First-principles data

With r2SCAN, we obtain for hydrogen at an interstitial site in Sc₃Zr₃Ni₂ (Amm2) a binding energy of a single interstitial H atom of 1.02 eV, a relaxation volume of one H interstitial of 1.6 Å³ and a net cell magnetic moment change ΔM for one added H atom of 0.80 μ_B.
Calculations on a neutral Te vacancy in Sr5Bi2Te2 (R3) with r²SCAN+rVV10 yield a change in total supercell magnetisation on introducing a vacancy of 0.00 μ_B.
Calculations on MoAl₂ (Immm) with r2SCAN yield a magnetic moment per atom of 0.0 Bohr magnetons per atom.
Calculations on LaCu₃S₃ (R-3c) with HSE06+D3 yield a magnetic moment per atom of 0.0 Bohr magnetons per atom.
With r²SCAN+U, we obtain for the (100) surface plane of BaLaNiPaO₆ (Pc) a surface energy of 1.0 J/m^2.
Calculations on the (117) surface plane of NaBaCuSe₂ (Fddd) with r2SCAN (remark: perhaps lowered by a distortion) yield a surface energy of 0.3 J/m^2.
Calculations on Sc2Se2S (Fddd) with r²SCAN+rVV10 yield a Wulff-shape surface energy Σγ_hkl A_hkl/ΣA_hkl of 0.66 J/m^2, a percentage of total facet area from the dominant form in the equilibrium morphology of 40 %, a flatness of the Wulff polyhedron of 1.11, an elongation ratio of the Wulff shape of 1.05, a degree of sphericity of the equilibrium crystal habit of 0.87 and an energy of formation of a 5 nm nanocrystal of -1.922 eV atom⁻¹.
Calculations on Co₄Ni₄IrCu₃ (P-3m1) with r2SCAN yield an E_form of 0.1 eV atom⁻¹.
With r²SCAN, against HSE06's band edges, we obtain for hydrogen at an interstitial site in chalcopyrite InGaSb₂ a donor ionization energy of 0.00 eV, an acceptor ionisation energy (EA − EV) of 0.46 eV, a deepest defect energy level (above the VBM or below the CBM, whichever is closer) of 0.00 eV and a defect formation energy of interstitial hydrogen in the +1 charge state for EF at the top of the valence band of 1.53 eV.
Calculations on ε-FeSi-type NiSi (elements: metals) with r2SCAN yield a lowest energy change on exchanging the positions of two dissimilar atoms of 1.55 eV.
Calculations on Ga₄Se₃S (P6₃mc) with HSE06 yield a calculated direct gap Eg^dir of 1.99 eV and a calculated electronic band gap Eg with SOC included of 1.95 eV.
With r2SCAN, we obtain for the (105) surface of ScFe2Si2 (I4/mmm) a work function Φ of 4.0 eV.
With HSE06, we obtain for Sr8O7(O2) (R-3m) a calculated direct gap Eg^dir of 4.78 eV.
With HSE06, we obtain for Na₃Pr₂YO₆ (C2/m) (remark: 4f levels left out) a calculated direct gap Eg^dir of 5.66 eV.
Calculations on Y₂S₃ (Fddd) with r²SCAN+rVV10 yield a volume per atom of 26 Å³ per atom. Experiment gives Y2S3 (P21/m) a volume of 23.57 Å³/atom (293 K, diffraction).
Calculations on Ca2HfO4 (P4122) with r²SCAN+U, scaled to measurement yield a r²SCAN+U emission energy Eem of Mn²⁺ of 1.93 eV.